DFT results

PET-OMAD-S (machine-learned potential) predicts that rhombohedral HgK4P2 [No. 166] has a volume per atom of 34.7 Å3/atom. Measurements on it find a volume of 35.78 Å³/atom (diffraction). PBE+D3(BJ) predicts that tetragonal vanadium oxytrifluoride [No. 76] has a volume per atom of 12.8 Å3/atom. In the lab, VOF3 (P21/c) shows a volume of 13.02 Å³/atom (183 K, diffraction). r2SCAN predicts that tetragonal Ca2SbTaO6 [No. 123] has a volume per atom of 13.9 Å3/atom. r2SCAN predicts that ZrTiN2 [P4/mmm] has a volume per atom of 10.9 Å3/atom. PET-OMAD-S (machine-learned potential) gives NiCu4 [C2/m] (-3% biaxial strain in the (001) plane) a volume per atom of 10.8 Å3/atom. r2SCAN+D3(BJ) gives monoclinic ordered WSe1.5S0.5 [No. 6] a volume per atom of 20.0 Å3/atom. MACE-MPA-0 (machine-learned potential) gives monoclinic ordered In0.75Al0.25N [No. 12] a volume per atom of 11.8 Å3/atom. PBEsol gives tetragonal BiInSb2 [No. 115] a volume per atom of 39.1 Å3/atom. PBEsol predicts that orthorhombic CoRuNb [No. 74] (-1% isotropic strain within the (100) plane) has a volume per atom of 13.6 Å3/atom. SevenNet-l3i5 (machine-learned potential) gives orthorhombic Mo3Ti [No. 65] a volume per atom of 16.0 Å3/atom. MACE-MPA-0 (machine-learned potential) gives rhombohedral Ag4CaAs2 [No. 166] a volume per atom of 20.3 Å3/atom. PET-OMat-S (machine-learned potential) gives Cd4HgTe5 [R3m] (+0.8% biaxial strain in the (0001) plane) a volume per atom of 36.9 Å3/atom. PBEsol gives cubic barium titanium sulfide [No. 221] a volume per atom of 21.7 Å3/atom. When BaTiS3 (P63/mmc) is measured, the volume is 22.92 Å³/atom (diffraction). LDA predicts that cubic In4As3N [No. 215] has a volume per atom of 24.0 Å3/atom. PBE predicts that cubic bismuth trifluoride [No. 221] has a volume per atom of 23.8 Å3/atom. In experiments on BiF3 (Fm-3m), the volume is 12.09 Å³/atom (295 K, diffraction). RPBE gives Ga2AlN3 [I-4m2] a volume per atom of 11.9 Å3/atom.